Simulation summary

crystal & symmetry & functional & result & experiment \\
\hline
YbHCl & P4/nmm, No. 129 & r²SCAN & average second-order on-site IFC of Yb atoms 95 N/m; average second-order on-site IFC of H atoms 57 N/m; average second-order on-site IFC of Cl atoms 67 N/m & - \\
Ag3AsO4 & R3c & r²SCAN & heat of formation -0.75 eV/atom & Ag3AsO4 (P-43n): formation enthalpy = -634.3 kJ/mol (298 K) \\
orthorhombic platinum monosilicide & Pnma, No. 62 & r²SCAN & heat of formation -0.69 eV/atom & formation enthalpy = -120 kJ/mol (298.15 K) \\
thallium oxide (Tl$_4$O$_3$) & P2$_1$/m, No. 11 & HSE06 + spin-orbit coupling & intrinsic carrier concentration n$_i$ at T = 600 K 4.6e+14 cm⁻³; intrinsic carrier concentration n$_i$ at T = 900 K 4.9e+16 cm⁻³ & - \\